| Crystal | Space group | System | expt. | Functional | Remark | Result |
|---|---|---|---|---|---|---|
| (001)-oriented orthorhombic PtSi surface | - | d_slab = 11.8 Å | PtSi (Pnma): work function 4.97 eV | rev-vdW-DF2 | - | E_vac − E_F 4.83 eV |
| BiSbSTe2 | R3m, no. 160 | freestanding sheet, 2 monolayers | - | PBE+D3(BJ) | - | avg. NN distance r_NN 2.963 Å; distance between the outermost atomic planes 16.70 Å; average interlayer spacing 9.760 Å |
| Mo | - | (001)-oriented film, about 8 Å thick, with niobium in place of the outermost molybdenum | - | DFT-PBE | - | N(E) within ~0.2 eV of E_F 1.115 states/eV per atom |
| Hf3NbO8 | Pmm2 | - | - | DFT-PBEsol | doubtful | N(E) within ~0.4 eV of E_F 0.309 states/eV per atom |
| ScGa2Al3N6 | Cm, no. 8 | - | - | DFT (LDA) | - | direction-averaged hole mass m_h (harmonic mean) 2.867 mₑ; excess enthalpy over a mechanical mixture of R3m GaAlN2 and R3m ScAlN2 15.27 meV atom⁻¹ |
| moganite (SiO2) | C2/c | (001) surface, 10.3 Å film | SiO2 (amorphous): ionisation energy 9.4 eV | HSE06@PBE | - | VBM depth below vacuum 8.06 eV |
| GeBi2Te4 | R-3m, no. 166 | - | band gap 0.2 eV | rVV10 | - | calculated band gap 0.49 eV |
| Sb2SeTe2 | R3m | sheet, 1 layer | - | PBE+D3 | doubtful | VBM depth below vacuum 5.23 eV |
| Ba2SrCo3O6 | C2, no. 5 | - | - | rigid-ion Morse (force field) | - | volume 16.6 Å³/atom |
| TiReSi | P-62m | (10-10) surface, 13.7 Å film | - | DFT-r2SCAN | - | E_vac − E_F 4.55 eV |
| MoGaAs | I4mm, no. 107 | - | - | DFT-PBEsol | - | unit-cell parameter a 3.280 Å; length of lattice vector c 8.346 Å; calculated density 8.898 g cm⁻³; avg. NN distance r_NN 2.648 Å; closest atom–atom distance 2.629 Å |
| (010)-oriented SnGeSi4 surface | Cm, no. 8 | 4.0 Å thick hydrogen-passivated film | - | DFT-PBEsol | - | E_surf with the bulk solid and H2 molecules as reference states 0.226 J/m2 |
| Nb | Im-3m | (110) surface, 14.0 Å film | work function 4.63 eV ((110) face) | DFT-PBE | - | E_vac − E_F 4.51 eV |
| TaNbN | P31m, no. 157 | neutral missing niobium atom, 27-atom cell, μ_i = μ_i(pure element) | - | DFT-r2SCAN | - | E_form 2.90 eV |
| (010)-oriented TaNbBi2 surface | Imm2, no. 44 | d_slab = 7.8 Å | - | WC | - | calculated band gap 0.00 eV |
| wurtzite InSb | - | - | InSb (F-43m): volume 33.85 Å³/atom (diffraction) | SevenNet-0 (machine-learned potential) | - | volume 36.6 Å³/atom |
| Sn2S2SeTe | P3m1 | Sb substituting for Te, under -2% of biaxial strain in the (0001) plane (on the ordered crystal's own axes), 1 in 4 | - | PBE+D3(BJ) | - | unit-cell parameter a 3.715 Å; length of lattice vector c 12.64 Å; avg. dopant–NN distance (3 neighbors) 2.963 Å; relative variation of the volume per atom 2.162 % |
| (11-20)-oriented MgCdZn2S4 surface | R3m, no. 160 | d_slab = 3.9 Å | - | DFT-PBEsol | - | avg. NN distance r_NN 2.285 Å; slab thickness between the outermost nuclei 2.636 Å; closest atom–atom distance 2.243 Å |
| BaAu2O4 | I4_1/a, no. 88 | - | - | DFT-r2SCAN | - | calculated max. energy gap near E_F 1.874 eV; calculated energy gap between occupied and unoccupied states 1.874 eV |
| BiSbS3 | - | lead substitutional on bismuth in a sheet, on 1 of 4 sublattice sites | - | DFT-r2SCAN | doubtful: the moment doesn't fit the electron count, so bands are partly filled on this k-mesh | cell spin magnetic moment 0.778 μB; highest spin moment of any atom 0.101 μB |
| ScInO3 | R-3, no. 148 | - | - | DFT-PBEsol | - | volume 12.2 Å³/atom |
| Ge2As2Te5 | P-3m1 | Al substituting for Ge, 1 in 8 | - | rev-vdW-DF2 | - | substitution energy E_sub -0.35 eV |
| TaNbWSi6 | P2, no. 3 | indium substitutional on silicon (next to 1 Nb, 9 Si, 1 Ta and 3 W), on 1 of 24 sublattice sites | - | DFT-PBE | doubtful: it includes the strain energy of another functional's geometry | substitution energy E_sub 1.91 eV |
| CdHgSe2 | P3m1 | - | - | DFT-PBE | - | calculated band gap 0.00 eV |